Calculated properties

## Sc3In2N5 [C2/m], Pb substituting for Sc (site 1 of 2), 1 in 9
DFT (PBE) results
cell parameter a: 10.81 angstrom
unit cell dimension b: 3.291 angstrom
c-axis length: 8.048 angstrom
mean dopant-site bond length (CN = 6): 2.421 angstrom
volumetric strain based on volume per atom: 2.843 %

## beta-cristobalite silicon(IV) oxide [I-42d], silver replacing silicon, 1 in 8
DFT (PBE) results
cell parameter a: 5.049 angstrom
c-axis length: 7.669 angstrom
mean dopant-site bond length (CN = 4): 2.030 angstrom
volumetric strain based on volume per atom: 4.112 %

## ordered Mg<sub>0.5</sub>Zn<sub>0.5</sub>Cl<sub>2</sub> [P-1]
PBE+D3(BJ) results
cell parameter a: 3.584 angstrom
unit cell dimension b: 6.198 angstrom
c-axis length: 6.200 angstrom
D<sub>calc</sub>: 2.961 g cm⁻³
average nearest-neighbour interatomic distance: 2.478 angstrom
mean bond length at the Cl site for 3-fold coordination: 2.485 angstrom

## Zr<sub>3</sub>Ta<sub>4</sub>C<sub>7</sub> [C2/m]
r2SCAN meta-GGA results
cell parameter a: 14.06 angstrom
unit cell dimension b: 3.224 angstrom
c-axis length: 7.917 angstrom
angle β between the conventional lattice vectors a and c: 112.0 degrees

## Au (gold), substitutional manganese, 1 in 27
DFT (PBE) results
cell parameter a: 4.148 angstrom
mean dopant-site bond length (CN = 12): 2.896 angstrom
volumetric strain based on volume per atom: -0.572 %

## Li2RuSb2 [Cmcm], Sn substituting for Sb, 12.5% Sn
DFT (PBEsol) results
cell parameter a: 6.032 angstrom
unit cell dimension b: 13.92 angstrom
c-axis length: 4.954 angstrom
mean dopant-site bond length (CN = 10): 2.994 angstrom
volumetric strain based on volume per atom: -0.531 %

## Hg2PI [R3m]
PBE+D3(BJ) results
cell parameter a: 4.380 angstrom
c-axis length: 23.02 angstrom
D<sub>calc</sub>: 7.284 g cm⁻³
average nearest-neighbour interatomic distance: 2.618 angstrom
average interlayer distance d: 7.672 angstrom

## Au<sub>2</sub>Pb [C2/m], copper replacing gold (6-fold site), under +2.4% of biaxial strain in the (110) plane, 1 in 24
DFT (PBEsol) results
remark: doubtful: the cells may differ in a second way, such as a distortion that only some of them made, so their differences needn't come from the stated change
cell parameter a: 9.820 angstrom
c-axis length: 5.417 angstrom
mean dopant-site bond length (CN = 6): 2.642 angstrom
volumetric strain based on volume per atom: -1.054 %

## Ni4Mn3Al [Im-3m]
DFT (PBEsol) results
cell parameter a: 5.732 angstrom

## TiSnS<sub>3</sub>Se [P3m1], gallium replacing tin, 1 in 4
PBE+D3(BJ) results
cell parameter a: 3.538 angstrom
c-axis length: 11.29 angstrom
mean dopant-site bond length (CN = 6): 2.469 angstrom
volumetric strain based on volume per atom: -3.879 %

## orthorhombic osmium diboride, platinum replacing osmium, 1 in 8
DFT (PBEsol) results
cell parameter a: 2.884 angstrom
unit cell dimension b: 4.696 angstrom
c-axis length: 4.070 angstrom
mean dopant-site bond length (CN = 8): 2.239 angstrom
volumetric strain based on volume per atom: 1.022 %

## chalcopyrite silver selenogallate, antimony replacing selenium, 6.25% Sb
DFT (PBEsol) results
cell parameter a: 5.939 angstrom
c-axis length: 11.23 angstrom
mean dopant-site bond length (CN = 4): 2.635 angstrom
volumetric strain based on volume per atom: 1.143 %

## CsCl-type ScAl, zirconium replacing scandium, 1 in 16
DFT (PBEsol) results
cell parameter a: 3.346 angstrom
mean dopant-site bond length (CN = 8): 2.908 angstrom
volumetric strain based on volume per atom: -0.004 %

## Li<sub>6</sub>NiCl<sub>8</sub> [Fm-3m]
DFT (PBE) results
cell parameter a: 10.27 angstrom
experiment: a = 10.235 Å (powder, X-ray diffraction)

## ZnS (zinc monosulfide) [Cm], lithium replacing zinc (site 5 of 5), 1 in 15
DFT (PBEsol) results
cell parameter a: 6.562 angstrom
unit cell dimension b: 3.784 angstrom
c-axis length: 15.64 angstrom
mean dopant-site bond length (CN = 4): 2.355 angstrom
volumetric strain based on volume per atom: -0.123 %

## sulvanite Cu3NbS4 [P-43m], Pb substituting for Cu, 1 in 12
DFT (PBEsol) results
cell parameter a: 5.485 angstrom
mean dopant-site bond length (CN = 4): 2.927 angstrom
volumetric strain based on volume per atom: 3.243 %

## CuPt-ordered InP<sub>0.5</sub>As<sub>0.5</sub>
r2SCAN meta-GGA results
cell parameter a: 4.246 angstrom
c-axis length: 20.82 angstrom
D<sub>calc</sub>: 5.142 g cm⁻³
average nearest-neighbour interatomic distance: 2.581 angstrom
shortest nearest-neighbor distance: 2.560 angstrom

## ZnSiN<sub>2</sub> (zinc silicon nitride) [R-3m], aluminum replacing zinc, 1 in 7
r2SCAN meta-GGA results
cell parameter a: 2.838 angstrom
c-axis length: 14.79 angstrom
mean dopant-site bond length (CN = 6): 2.111 angstrom
volumetric strain based on volume per atom: 0.375 %

## Ba<sub>2</sub>TiRuO<sub>6</sub> [Fm-3m], tantalum replacing titanium, 1 in 4
DFT (PBEsol) results
cell parameter a: 7.966 angstrom
mean dopant-site bond length (CN = 6): 1.980 angstrom
volumetric strain based on volume per atom: 1.086 %

## Co2ZrSi2 [I4/mmm], Mo substituting for Zr, 1 in 5
DFT (PBEsol) results
cell parameter a: 3.669 angstrom
c-axis length: 9.615 angstrom
mean dopant-site bond length (CN = 16): 2.923 angstrom
volumetric strain based on volume per atom: -1.611 %

## PbSbO2Cl [Cmcm], Cu substituting for Pb, 1 in 6
DFT (PBE) results
cell parameter a: 5.626 angstrom
unit cell dimension b: 12.66 angstrom
c-axis length: 5.485 angstrom
mean dopant-site bond length (CN = 4): 1.976 angstrom
volumetric strain based on volume per atom: -0.938 %

## Pt<sub>2</sub>Al<sub>3</sub> [P-3m1]
DFT (PBEsol) results
cell parameter a: 4.200 angstrom
c-axis length: 5.192 angstrom
experiment: a = 4.207, c = 5.173 Å (Ni2Al3 type, powder XRD with LaB6 standard)

## MoPt<sub>2</sub>Si<sub>3</sub> [Pmc2<sub>1</sub>], palladium replacing platinum (5-fold site), 25% Pd
DFT (PBEsol) results
cell parameter a: 3.484 angstrom
unit cell dimension b: 9.140 angstrom
c-axis length: 5.473 angstrom
mean dopant-site bond length (CN = 5): 2.453 angstrom
volumetric strain based on volume per atom: -0.386 %

## ordered Cd<sub>0.6</sub>Hg<sub>0.4</sub>Se<sub>0.4</sub>Te<sub>0.6</sub> [Cm]
DFT (PBEsol) results
cell parameter a: 7.789 angstrom
unit cell dimension b: 4.497 angstrom
c-axis length: 18.49 angstrom